crystal	symmetry	case	method	remark	result	observed
wurtzite BN (10-10) surface	-	film thickness 4.4 Å	DFT-r2SCAN	-	mean nearest-neighbour distance 1.419 angstrom; film thickness (nucleus to nucleus) 3.463 angstrom; minimum interatomic distance 1.419 angstrom	-
In2PAs	R3m	neutral P antisite on the As site, 28-atom simulation cell	DFT-PBE	-	average nearest-neighbor outward relaxation at the defect site -0.067 angstrom; largest displacement magnitude among host-lattice atoms 0.068 angstrom	-
ZrTiO4 (100) surface	Pmn21	film thickness 7.9 Å	DFT-PBEsol	doubtful: it includes the strain energy of another functional's geometry	surface energy 0.48 J/m2	-
fcc Li	-	-	WC	-	DOS within ~0.4 eV of EF 0.491 states/eV per atom; Drude plasma energy ħω_p averaged over directions 6.684 eV; direction-averaged resistivity scaling figure of merit (ρ0λ) 9.310 10⁻¹⁶ Ω m²	Li (Im-3m): plasma energy 6.4 eV (Drude fit to optical data)
In2TeSe (110) surface	P4/mmm	film thickness 6.1 Å	AM05	-	DOS within ~0.2 eV of EF 0.392 states/eV per atom	-
defect chalcopyrite CdGa2Se4	I-4	-	DFT (LDA)	-	enthalpy of formation -0.58 eV atom⁻¹	-
Cd3HgZnSe5	Cm	neutral Se monovacancy (site 6 of 6), 40-atom simulation cell	HSE06@PBE	-	theoretical largest spacing between adjacent energy levels near the Fermi level 1.696 eV; theoretical HOMO-LUMO gap 1.696 eV	-
Hf3Ta9In10	C2/m	-	DFT-PBE	-	mass density 12.08 g/cm^3; mean nearest-neighbour distance 2.889 angstrom; a-axis lattice constant 16.44 angstrom; unit-cell edge length b 9.602 angstrom; c lattice constant 5.769 angstrom; lattice parameter β (conventional cell) 90.21 degrees	-